Computed values

- orthorhombic MnCo₂Ni in Pmm2, orthorhombic: PBE density of states within about 0.2 eV of the Fermi level 1.490 states/eV per atom, mean Fermi velocity 1.854 10⁵ m/s, spin polarisation near the Fermi level 13.15 %, largest spin moment on one atom 2.441 μB
- tetragonal Pt₂Si in I4/mmm, tetragonal, (001) plane strained biaxially by +0.5%: PBEsol lattice constant a 3.949 Å, lattice constant c 5.905 Å, density 15.08 g/cm³, mean distance to the nearest neighbour 2.466 Å, shortest distance from Pt to its first shell of neighbours 2.466 Å, longest distance from Pt to its first shell of neighbours 2.952 Å [observed: unstrained Pt2Si (I4/mmm): a = 3.933, c = 5.91 Å; unstrained Pt2Si (α, ZrH2 type, I4/mmm): density = 15.196 g/cm³ (at 34 at.% Si, X-ray density)]
- tetragonal Pb₄SeSTe₂ in P4/mmm, tetragonal: r2SCAN hole mass (harmonic mean over directions) 0.106 m_e
- tetragonal TiTaN₂ in I4₁/amd, tetragonal: PBE density of states within about 0.2 eV of the Fermi level 0.440 states/eV per atom, shear modulus (Hill average) 163.0 GPa, Young's modulus (Hill average) 415.1 GPa, energy relative to the R-3m structure -10.31 meV/atom, Poisson's ratio (Hill average) 0.273, longitudinal speed of sound in a polycrystal 7.073 km/s
- HoMn4As2 in P42/mnm: PBE volume 14.7 Å³ per atom
- K4Cl3Br in Pmmm, +1.2% biaxial strain in the (010) plane: PET-MAD-S 1.6 (machine-learned potential) energy relative to the unstrained cell 0.849 meV/atom, mean in-plane stress, positive in tension 0.404 GPa
- orthorhombic LiInSeTe in I2₁2₁2₁, orthorhombic, (001) plane strained biaxially by +0.75%: HSE06@PBE calculated band gap 2.13 eV
- R8 Si in R-3, rhombohedral: RPBE lowest optical phonon at the zone centre (negative if imaginary) 134.3 cm⁻¹